crystal & space group & functional & theoretical electronic band gap [eV] & observed \\
\hline
RuGe & P6/mmm & DFT (PBEsol) & 0.00 & RuGe (B20 cubic, P213): band gap 0.15 eV (ceramic, electrical resistivity) \\